DFT results

Y2MnO4(AsO4) (I-4m2) | HSE | calculated minimum direct band gap: 3.31 eV
SrPa2S6 (P-31m) | r²SCAN+rVV10 | calculated minimum direct band gap: 2.10 eV | calculated band gap including spin-orbit coupling: 1.92 eV
LiGeVO5 (P21/m) | HSE | calculated minimum direct band gap: 4.16 eV | calculated band gap including spin-orbit coupling: 3.86 eV
Bi3TiSbO9 (P21) | HSE | calculated minimum direct band gap: 4.42 eV | calculated band gap including spin-orbit coupling: 3.81 eV | calculated spin-orbit-corrected direct band-gap energy: 3.99 eV
Cs3Rb2TlCl6 (C2/m) | HSE | calculated minimum direct band gap: 5.20 eV | calculated band gap including spin-orbit coupling: 4.81 eV | calculated spin-orbit-corrected direct band-gap energy: 4.93 eV
Sr2NpN3 (Cmc21) | HSE | calculated minimum direct band gap: 2.04 eV
C18H24CuN6O10 (P-1) | r²SCAN+rVV10 | calculated minimum direct band gap: 1.63 eV
BaAg2O2 (I41/amd) | HSE | calculated minimum direct band gap: 3.06 eV | calculated band gap including spin-orbit coupling: 2.98 eV
BaMg2P2 (P-3m1) | HSE | calculated minimum direct band gap: 2.49 eV | calculated band gap including spin-orbit coupling: 1.77 eV
KLaCdO3 (P21/m) | HSE | calculated minimum direct band gap: 3.87 eV | calculated band gap including spin-orbit coupling: 3.72 eV
CsPtS2 (Cmcm) | r²SCAN+rVV10 | calculated minimum direct band gap: 0.33 eV | calculated band gap including spin-orbit coupling: 0.25 eV
Cs2Mg(SCN)4·2H2O (C2/c) | HSE | calculated minimum direct band gap: 5.12 eV | calculated band gap including spin-orbit coupling: 5.11 eV
K2AgP (Cmcm) | r²SCAN+rVV10 | calculated minimum direct band gap: 1.52 eV
HgBeTe2 (Pna21) | HSE | calculated minimum direct band gap: 1.89 eV | calculated band gap including spin-orbit coupling: 1.56 eV | calculated spin-orbit-corrected direct band-gap energy: 1.56 eV
Ba4Eu4Zn3PtO15 (P63mc) | HSE | calculated minimum direct band gap: 2.00 eV
ZrSnS3 (P21/m) | HSE | calculated minimum direct band gap: 0.81 eV | calculated band gap including spin-orbit coupling: 0.59 eV | calculated spin-orbit-corrected direct band-gap energy: 0.81 eV; vs experimental value: ZrSnS3 (Pnma): band gap = 1.16 eV (powder, optical measurement)
TlAgRe2O8 (C2/m) | HSE | calculated minimum direct band gap: 4.25 eV | calculated band gap including spin-orbit coupling: 4.15 eV | calculated spin-orbit-corrected direct band-gap energy: 4.15 eV
yttrium dititanate (C2/m) | GW (G₀W₀@r²SCAN) | calculated minimum direct band gap: 6.43 eV | renormalisation factor Z at the valence-band maximum: 0.76 | renormalisation factor Z at the conduction-band minimum: 0.75 | calculated band gap including spin-orbit coupling: 6.37 eV | calculated spin-orbit-corrected direct band-gap energy: 6.43 eV
PbPaCl6 (P-31c) | HSE | calculated minimum direct band gap: 3.15 eV
TiBr2Cl (Amm2) | HSE | calculated minimum direct band gap: 2.43 eV
C14H14N4O3S (P21) | HSE | calculated minimum direct band gap: 3.74 eV | calculated band gap including spin-orbit coupling: 3.73 eV
Ba4TiP4 (P-43n) | r²SCAN+rVV10 | calculated minimum direct band gap: 1.28 eV
Cm2Cl3 (C2/m) | HSE | calculated minimum direct band gap: 1.31 eV | calculated band gap including spin-orbit coupling: 1.23 eV
Cs2PbF8 (C2/m) | HSE | calculated minimum direct band gap: 5.17 eV | calculated band gap including spin-orbit coupling: 5.12 eV | calculated spin-orbit-corrected direct band-gap energy: 5.12 eV
C2H5N3OS (P21/c) | HSE | calculated minimum direct band gap: 4.91 eV | calculated band gap including spin-orbit coupling: 4.86 eV
K3Pr3ZrS8 (R-3m) | HSE (remark: 4f levels left out) | calculated minimum direct band gap: 2.70 eV
RbGa(SeO4)2 (C2/m) | HSE | calculated minimum direct band gap: 5.17 eV | calculated band gap including spin-orbit coupling: 5.06 eV
SrPb2NpO6 (R3) | HSE | calculated minimum direct band gap: 3.47 eV
NaEuP3O9 (P-1) | HSE | calculated minimum direct band gap: 2.99 eV
Zr2ON2 (C2/m) | r²SCAN | calculated minimum direct band gap: 2.32 eV
Ho4Te3S4 (C2/m) | r²SCAN+rVV10 (remark: 4f levels left out) | calculated minimum direct band gap: 1.66 eV | calculated band gap including spin-orbit coupling: 1.56 eV | calculated spin-orbit-corrected direct band-gap energy: 1.59 eV
Cs3K2InCl6 (C2/m) | r²SCAN+rVV10 | calculated minimum direct band gap: 3.65 eV